Simulation summary

crystal & symmetry & case & experimental value & functional & remark & result \\
\hline
cubic LaAl & Pm$\bar{3}$m & same cell size and shape as MgLa & unstrained LaAl (Cmcm): band gap = 0 eV (a metal, no gap) & LDA & - & theoretical energy gap 0.0 eV \\
orthorhombic LaGeNO$_{2}$ & Imma & - & - & PBEsol & - & theoretical energy gap 1.2 eV \\
tetragonal AlCuSrSi$_{2}$ & I$\bar{4}$m2 & - & - & HSE12s & - & electronic DOS in a window of about ±0.2 eV centered on the Fermi energy 0.153 states/eV per atom \\
tetragonal AgCuB$_{2}$S$_{4}$ & I$\bar{4}$ & ε$_{biax}$ = +2.4% in the (100) plane & - & HSE06+BSE & - & real part of the complex refractive index at 589 nm with excitonic effects 2.885 \\
monoclinic TiZrC & C2/m & - & - & HSE06 & - & theoretical energy gap 0.0 eV \\
tetragonal MgRb$_{2}$I$_{4}$ & I4/mmm & - & - & PBEsol & - & compression modulus 14 GPa \\
monoclinic ordered LiHgTe$_{0.5}$Se$_{0.5}$ & C2/m & - & - & HSE06 & - & E$_{f}$ -0.7 eV/atom \\
orthorhombic GeO$_{2}$ & Pna2$_{1}$ & uniaxial [100] strain of +1% & unstrained GeO2 (rutile, P42/mnm): band gap = 4.68 eV & r2SCAN & - & theoretical energy gap 4.4 eV \\
AlLaSn & I4/mmm & - & - & SCAN & doubtful: it includes the strain energy of another functional's geometry & E$_{f}$ -0.6 eV/atom \\
trigonal NbHf$_{3}$C$_{2}$Si$_{2}$ & P3m1 & - & - & PBEsol+DMFT & - & largest persistent d-electron local moment in the paramagnet 0.126 μB; maximum instantaneous local moment of a d shell 1.698 μB; effective mass enhancement 1.036 \\
tetragonal PdRh$_{2}$Ru & P4/mmm & - & - & MACE-MPA-0 (machine-learned potential) & - & cell volume per atom 14 Å³/atom \\
trigonal RhAgK$_{2}$H$_{6}$ & P$\bar{3}$m1 & - & - & HSE06 & - & theoretical energy gap 3.2 eV \\
tetragonal Zn$_{3}$LaGe & I4mm & - & - & r2SCAN & - & electronic DOS in a window of about ±0.2 eV centered on the Fermi energy 0.236 states/eV per atom \\
hexagonal Hf$_{2}$SiC & P6$_{3}$/mmc & same cell size and shape as Hf$_{2}$SiN & - & PBEsol & without LO-TO splitting & highest-frequency Γ mode without LO–TO splitting 627 cm-1 \\
cubic Rh$_{4}$YCa & F$\bar{4}$3m & - & - & PBEsol & - & cell volume per atom 17 Å³/atom \\
cubic AuPt$_{2}$ & Fd$\bar{3}$m & - & - & PBEsol & - & cell volume per atom 17 Å³/atom \\
LaAgNiZn & R3m & - & - & PBEsol & without LO-TO splitting & highest-frequency Γ mode without LO–TO splitting 202 cm-1 \\
monoclinic PtLi$_{2}$Cs$_{2}$O$_{4}$ & C2/m & - & - & HISS & - & theoretical min. direct gap 3.538 eV \\
rhombohedral Sn$_{6}$Cu$_{3}$NiCo$_{2}$ & R$\bar{3}$ & - & - & PBEsol & - & electronic DOS in a window of about ±0.4 eV centered on the Fermi energy 0.562 states/eV per atom \\
Co2N & Pnnm & +1.8% shear strain between [010] and [100] & - & HISS & doubtful: it relaxed to a cell whose proportions differ from the given one's by over 8% & electronic DOS in a window of about ±0.2 eV centered on the Fermi energy 0.377 states/eV per atom; strain energy per atom 1.390 meV atom⁻¹; shear stress 2.813 GPa \\
trigonal Cu$_{2}$InLaO$_{4}$ & P$\bar{3}$m1 & - & - & AM05 & doubtful: the gap is so narrow that the bands may be inverted & m$_{e}$* 0.39 mₑ \\
tetragonal Li$_{3}$SbSe$_{4}$ & I$\bar{4}$2m & - & - & LDA & - & theoretical energy gap 1.4 eV \\
trigonal Ge$_{2}$Sn$_{4}$Se$_{5}$Te & P3m1 & - & - & HSE12 & - & theoretical energy gap 0.6 eV \\
V2MoCr & Fm-3m & +1.5% uniaxial strain along [110] & - & r2SCAN & - & lowest ω$_{opt}$(Γ) (< 0 if imaginary) 238.0 cm-1 \\